{"compound": "Cs2BiF6", "space_group": "Fm-3m", "method": "PBEsol", "DOS near EF (about ±0.2 eV) [states/eV per atom]": 0.543, "isotropic shear modulus μ (Hill approximation) [GPa]": 4.16, "modulus of elasticity (Hill average) [GPa]": 11.16, "C11 [GPa]": 17.64, "C12 [GPa]": 8.86, "C44 [GPa]": 4.01}
{"compound": "Ni5Al", "space_group": "P-62m", "method": "r²SCAN+rVV10", "DOS near EF (about ±0.4 eV) [states/eV per atom]": 1.065, "near-EF spin polarization [%]": -54.94, "largest atomic spin magnetic moment [μ_B]": 0.540}
{"compound": "NiCu", "space_group": "C2/m", "system": "(001) surface, 11.5 Å film", "method": "LDA", "remark": "doubtful: it includes the strain energy of another functional's geometry", "surface energy [J/m2]": 2.99}
{"compound": "MgZr3Pd12", "space_group": "P4/mmm", "system": "neutral C interstitial, 32-atom cell, from the pure elements", "method": "MS1", "remark": "doubtful: it includes the strain energy of another functional's geometry", "energy of formation [eV]": 2.60}
{"compound": "orthorhombic Sc₄SbTe₃", "space_group": "Cmmm, orthorhombic", "system": "V_Sb×, supercell of 32 atoms", "method": "r2SCAN", "mean outward displacement of first-shell atoms from the defect site [Å]": -0.423, "maximum host-atom displacement [Å]": 1.268}
{"compound": "C15 TiCo2", "space_group": "Fd-3m", "system": "Ge substituting for Ti, 1 in 8", "method": "r2SCAN", "a-axis lattice constant [Å]": 6.676, "volume change per atom [%]": 4.515}
{"compound": "monoclinic ZrGeO₄ (010)", "space_group": "P2₁/c, monoclinic", "system": "slab thickness = 9.3 Å", "method": "r2SCAN", "conduction band minimum below the vacuum level [eV]": 4.42}
{"compound": "D019 Fe₃Ga", "method": "PBEsol", "M_tot per cell [μ_B]": 37.9, "largest atomic spin magnetic moment [μ_B]": 2.166, "observed": "Fe3Ga (Fm-3m): ordered moment 1.5 μB (for Fe, 298 K, site A)"}
{"compound": "cubic Se", "space_group": "Pm3̄m, cubic", "method": "PBEsol+SOC", "DOS near EF (about ±0.4 eV) [states/eV per atom]": 0.520}
{"compound": "monoclinic In₅GaAl₂As₈", "space_group": "Pm, monoclinic", "system": "V_Al× (site 1 of 2), supercell of 32 atoms", "method": "HSE06", "remark": "doubtful: the moment doesn't fit the electron count, so bands are partly filled on this k-mesh", "theoretical HOMO-LUMO energy gap ΔEHL [eV]": 0.000, "M_tot per cell [μ_B]": 1.75, "largest atomic spin magnetic moment [μ_B]": 0.266}
{"compound": "LiAgMoO4", "space_group": "I-4", "method": "HSE06", "volume per atom [A^3/atom]": 16.2}
{"compound": "tetragonal YPd₄Ga₈", "space_group": "I4/mmm, tetragonal", "method": "optB88-vdW", "remark": "doubtful: it includes the strain energy of another functional's geometry", "enthalpy of formation [eV/atom]": -0.48}
{"compound": "CsCl-type ScAu (110)", "system": "slab thickness = 19.0 Å", "method": "LDA", "DOS near EF (about ±0.2 eV) [states/eV per atom]": 0.902}
{"compound": "monoclinic Pb₃Se₂Te (110)", "space_group": "P2/m, monoclinic", "system": "slab thickness = 7.6 Å", "method": "r2SCAN", "conduction band minimum below the vacuum level [eV]": 4.06}
{"compound": "monoclinic BaCu₄P₂ (110)", "space_group": "C2/m, monoclinic", "system": "slab thickness = 7.6 Å", "method": "r2SCAN", "surface energy [J/m2]": 0.87}
{"compound": "tetragonal Sr₂Au₇Zn", "space_group": "P4̄m2, tetragonal", "system": "V_Au× (site 2 of 5), supercell of 30 atoms", "method": "HSE12s", "DOS near EF (about ±0.4 eV) [states/eV per atom]": 0.324}
{"compound": "ZrFe4Si2", "space_group": "P42/mnm", "method": "PBEsol+DMFT", "largest paramagnetic-state d-shell local moment at long times [μ_B]": 0.585, "largest instantaneous d-shell magnetic moment [μ_B]": 1.832, "quasiparticle mass enhancement": 1.769}
{"compound": "orthorhombic SrScAgTe₃", "space_group": "Cmcm, orthorhombic", "method": "HSE06", "enthalpy of formation [eV/atom]": -1.28}
{"compound": "rhombohedral Ag₅Al₃", "space_group": "R3m, rhombohedral", "method": "r2SCAN", "a-axis lattice constant [Å]": 2.924, "unit cell dimension c [Å]": 54.08}
{"compound": "cubic CaLa₃Se₄", "space_group": "Pm3̄m, cubic", "method": "r2SCAN", "a-axis lattice constant [Å]": 6.078}
{"compound": "monoclinic BiRhBr₆", "space_group": "C2, monoclinic", "method": "r²SCAN+D3(BJ)", "directional harmonic mean hole mass ⟨1/mh*⟩⁻¹ [mₑ]": 2.016}
{"compound": "Na2In2GeSe6", "space_group": "Cc", "method": "PBEsol", "theoretical largest energy gap near the Fermi level [eV]": 1.344, "theoretical HOMO-LUMO energy gap ΔEHL [eV]": 1.344, "observed": "optical gap 2.47 eV (at an unstated temperature)"}
{"compound": "HfGeO4", "space_group": "P21212", "system": "neutral Ge-on-Hf antisite, 24-atom cell, from the pure elements", "method": "HSE06", "remark": "doubtful: it includes the strain energy of another functional's geometry", "energy of formation [eV]": 6.18}
{"compound": "Pd3PtP2Te6", "space_group": "P-3m1", "method": "HSE12", "theoretical band gap [eV]": 0.00}